Simulation summary

Q: What does r²SCAN+D3(BJ) give for Pt2 S6 Zr1 (C2/m) (uniaxial [010] strain of -1%)?
A: The V/N is 20 Å³ per atom.

Q: What does DFT-HSE06 give for Co5 P2 Y2 (P4/mmm)?
A: The total magnetic moment per atom is 0.6 μ_B/atom.

Q: What does DFT-PBEsol give for BaSn2Te3 (P-3m1) (P-3m1 order with 17% unlike pairs)?
A: The V/N is 35 Å³ per atom.

Q: What does HLE17 give for C18H10Cl2O2Te2 (P-1)?
A: The theoretical band gap is 1.0 eV.

Q: What does PET-OMat-S (machine-learned potential) give for IrCoNi4Al6 (I4mm)?
A: The V/N is 12 Å³ per atom.

Task: estimate the PBEsol+DMFT result for Co7 Ni2 (Immm) ((100)-plane biaxial strain: -1%).
Answer: maximum dynamically screened moment of a d shell in the paramagnetic state 0.813 Bohr magnetons, largest instantaneous d-shell magnetic moment 1.617 Bohr magnetons and mass enhancement m*/m 2.108

Task: estimate the PET-OMat-S (machine-learned potential) result for Cu2 Hf1 Te3 (Imm2) (remark: doubtful: the cell is unstable against strain in DFT).
Answer: Hill shear modulus 10.99 GPa, Hill-averaged Young's modulus 30.69 GPa, Poisson's ratio ν_H in the Hill approximation 0.396, polycrystalline longitudinal sound velocity 3.118 km s⁻¹, v_t (polycrystal) 1.293 km s⁻¹ and Debye temperature derived from elastic moduli 141.8 K

Task: estimate the DFT-r2SCAN result for C2 Ga1 Ge1 Mo4 (P-6m2) (-4.5% strain along the [0001] axis, no transverse cell relaxation).
Answer: mean nearest-neighbor separation 2.238 Å, shortest Ge–neighbor distance in the first coordination shell 2.614 Å and distance from Ge to its farthest first-shell neighbor 2.614 Å

Q: What does DFT-PBEsol give for Cs1 F6 Tc1 (R-3m) (remark: without LO-TO splitting)?
A: The ω_max(Γ) is 650 cm⁻¹.

Task: estimate the vdW-DF-cx result for YAsO4 (P21/c) (remark: doubtful: it includes the strain energy of another functional's geometry).
Answer: formation energy from the elements -2.2 eV/atom

Q: What does DFT-HSE06 give for ZrNb2Ti3Ge2Si (Amm2)?
A: The electronic density of states near the Fermi level (within about 0.2 eV) is 0.209 states/eV per atom.

Q: What does DFT-PBEsol give for Cu1 La3 Se7 Si1 (P6_3)?
A: The theoretical smallest valence-to-conduction band gap at the same k-point is 1.609 eV.

Task: estimate the r²SCAN+D3(BJ) result for Mo2 S7 Ta2 Te1 (P3m1).
Answer: calculated density 6.420 g/cm^3, mean nearest-neighbor separation 2.463 Å, cell parameter a 3.291 Å, cell length c 24.98 Å and average nearest-neighbor distance at the 6-coordinate Mo site 2.492 Å

Task: estimate the PET-MAD-S 1.6 (machine-learned potential) result for In6 O12 W1 (R-3) ((11-20)-plane biaxial strain: -0.75%).
Answer: V/N 12 Å³ per atom
In the lab, unstrained In6 O12 W1 (R-3) shows a volume of 12.19 Å³/atom (diffraction).

Task: estimate the DFT-r2SCAN result for F6 Pt1 Zn1 (R-3).
Answer: V/N 12 Å³ per atom
Experiment gives F6 Pt1 Zn1 (R-3) a volume of 12.37 Å³/atom (diffraction).

Task: estimate the HSE06+D3(BJ) result for Mo3 S7 Se1 Ta1 (P3m1).
Answer: V/N 17 Å³ per atom

Q: What does DFT-PBEsol give for LaMg2Si2 (P-3m1)?
A: The elastic stiffness constant C33 is 79.36 GPa, the elastic stiffness constant C44 is 31.77 GPa, the Poisson's ratio ν_H in the Hill approximation is 0.298, the polycrystalline longitudinal sound velocity is 5.339 km s⁻¹, the v_t (polycrystal) is 2.866 km s⁻¹ and the Debye temperature derived from elastic moduli is 330.3 K.

Task: estimate the TASK result for HfNbSe4 (P-3m1).
Answer: electronic density of states near the Fermi level (within about 0.4 eV) 0.317 states/eV per atom

Task: estimate the N12 result for Cu7 W6 (R-3m).
Answer: electronic density of states near the Fermi level (within about 0.4 eV) 0.722 states/eV per atom

Task: estimate the DFT-PBEsol result for Ag3 Au4 In3 Sn2 (R3m).
Answer: formation energy from the elements -0.1 eV/atom

Task: estimate the DFT-HSE06 result for LiAgIn2Se4 (Ama2).
Answer: theoretical band gap 0.2 eV

Q: What does evGW0@r²SCAN give for Ga2 Se1 Te1 (Ima2) (+3% biaxial (001) strain at constant perpendicular cell length)?
A: The theoretical smallest valence-to-conduction band gap at the same k-point is 0.880 eV.
Measurements on GaTe0.5Se0.5 (alloy, monoclinic, C2/m) find a band gap of 1.8 eV (nanostructure, photoluminescence).

Task: estimate the DFT-PBEsol result for Ge1 Ru1 Sm1 (P4/nmm).
Answer: V/N 20 Å³ per atom
In experiments on Ge1 Ru1 Sm1 (Pnma), the volume is 19.11 Å³/atom (diffraction).

Q: What does DFT-r2SCAN give for Co1 H6 K1 Pb1 (Cm)?
A: The formation energy from the elements is 0.0 eV/atom.